{"formula": "HoVO4", "sg": "I41/amd", "xc": "HSE06+D3", "remark": "4f levels left out", "calculated minimum vertical gap between the valence and conduction bands [eV]": 4.61, "lab value": "band gap 3.79 eV (optical absorption)"}
{"formula": "defect chalcopyrite ZnGa2S4", "sg": "I-4", "xc": "SCAN", "calculated minimum vertical gap between the valence and conduction bands [eV]": 2.89}